PBEsol+DMFT predicts that cubic titanium carbide (uniaxially strained by -1% along [110]) has a maximum dynamically screened moment of a d shell in the paramagnetic state of 0.030 μB, a maximum short-time (τ = 0) d-shell moment of 1.485 μB and a mass enhancement factor of 1.037.
r2SCAN predicts that FeCoNi3 (R3m) (at 4 GPa) has a lattice parameter a of 2.461 Å, a unit-cell parameter c of 30.37 Å, a density of 9.095 g/cm³, an average nearest-neighbor distance ⟨dNN⟩ of 2.457 Å, a d_min(Ni–first shell) of 2.450 Å and a maximum first-shell Ni–neighbour separation r_max of 2.493 Å.
PBEsol gives In3Ga2As5 (P4/mmm) (fixed In3Ga2Sb5 cell) a calculated bandgap energy of 0.00 eV.
PBEsol predicts that LaY4ScO9 (Cm) has a cell volume per atom of 13.5 Å^3/atom.
vdW-DF3-opt1 predicts that B20 PtAl (uniaxially strained by +1.5% along [110]) has a calculated bandgap energy of 0.00 eV. In experiments on unstrained PtAl (cubic chiral B20 (FeSi type), P213), the band gap is 0 eV (metallic, no gap).
PBEsol gives MgSn2CdTe4 (P2/m) a cell volume per atom of 28.9 Å^3/atom.
PBEsol predicts that germanium selenide (GeSe) (P6_3/mmc) (biaxial ε∥ = +1.2%, (10-10) plane) has a calculated bandgap energy of 0.00 eV. As measured, unstrained GeSe (Pnma) has a band gap of 1.08 eV (powder, optical reflectance).
r2SCAN predicts that FeTlO3 (R-3) (+1.5% shear deformation between [1-100] and [11-20]) has a magnetization M of 0.00 μ_B/atom.
HSE06 gives In2CuSb (Amm2) a calculated bandgap energy of 0.00 eV.
PBEsol predicts that AsCu3 (Pm-3m) has a density of 8.712 g/cm³, an average nearest-neighbor distance ⟨dNN⟩ of 2.616 Å, a lattice parameter a of 3.699 Å and a mean distance between the arsenic site and the 12 closest atoms of 2.616 Å. In experiments on AsCu3 (cubic, I-43d), the density is 8 g/cm³.
r2SCAN predicts that TaTiNb5Pd (Immm) (uniaxially strained by +1.2% along [100]) has a lattice parameter a of 6.556 Å, a b-axis length of 6.474 Å, a unit-cell parameter c of 6.548 Å, a density of 9.557 g/cm³, an average nearest-neighbor distance ⟨dNN⟩ of 2.826 Å and a d_min(Pd–first shell) of 2.826 Å.
PBEsol gives NbRuCoGa (F-43m) a magnetization M of 0.25 μ_B/atom.
r2SCAN predicts that Ti3ZrBi2P2 (P3m1) has a bulk modulus B0 of 111 GPa.
SevenNet-l3i5 (machine-learned potential) predicts that VCoSi (R-3m) has a formation energy per atom of -0.16 eV/atom.
HSE06 gives MnRu4Pb3 (I4/mmm) (biaxial ε∥ = +1.6%, (001) plane) a calculated bandgap energy of 0.00 eV.
MACE-MPA-0 (machine-learned potential) gives Mn2Co4SiGe (P4/mmm) (biaxial ε∥ = -2%, (001) plane) a cell volume per atom of 11.3 Å^3/atom.
HSE06 gives Tl3WO3F3 (R3) (at 4 GPa) a (V − V0)/V0 of -10.86 %.
PBEsol predicts that CsB3S5 (P1) (uniaxially strained by -1.5% along [100]) has an E_strained − E_unstrained of 0.847 meV/atom and an applied uniaxial stress (σ > 0 for tension) of -0.767 GPa.
HSE06 gives Al5GaP5As (P1) a calculated smallest direct gap of 2.236 eV and a directional harmonic mean hole mass ⟨1/mh*⟩⁻¹ of 0.312 m_e.
PBEsol predicts that Tl3GaAlSb5 (Imm2) (biaxial ε∥ = -1.6%, (010) plane) has a cell volume per atom of 32.8 Å^3/atom.
r2SCAN predicts that Sn2GePb5 (Imm2) has a density of 7.391 g/cm³, an average nearest-neighbor distance ⟨dNN⟩ of 2.855 Å, a lattice parameter a of 9.449 Å, a b-axis length of 9.487 Å, a unit-cell parameter c of 13.49 Å and a mean distance between the lead site and the 4 closest atoms of 2.922 Å.
HSE06+BSE gives Al2Si2O7 (P21/m) a refractive index n at 589 nm with electron-hole interaction of 1.726. As measured, Al2Si2O7 (high-pressure phase) has a refractive index of 1.757 (at 589 nm, mean index, synthesised above about 100 kbar, possible OH content).
PBEsol gives Mg2ZnS2Se (I4mm) a cell volume per atom of 17.8 Å^3/atom.
r2SCAN+D3(BJ) gives C14H24Si2 (C2/m) (at 1 GPa) a calculated bandgap energy of 4.75 eV.